Simulation summary

compound  symmetry  theory  remark  result  expt.
matlockite-type BaBrF  -  r2SCAN+rVV10  -  cell volume per atom 24.9 Å³ per atom  volume = 25.20 Å³/atom (diffraction)
Co₂Li₃SbO₆  C2/m  r2SCAN+U  the magnetic order is undecided  net spin moment 0.00 μ_B/atom  -
FeP2O6  C2/c  r2SCAN+U  -  largest atom-resolved magnetic moment 3.48 Bohr magnetons; magnetisation μ0M 0.00 T; E(lowest non-FM order) − E(FM) -1 meV per magnetic atom  -
Au₃Sr₄Ba₈  P3̄m1  r2SCAN meta-GGA  -  net spin moment 0.12 μ_B/atom  -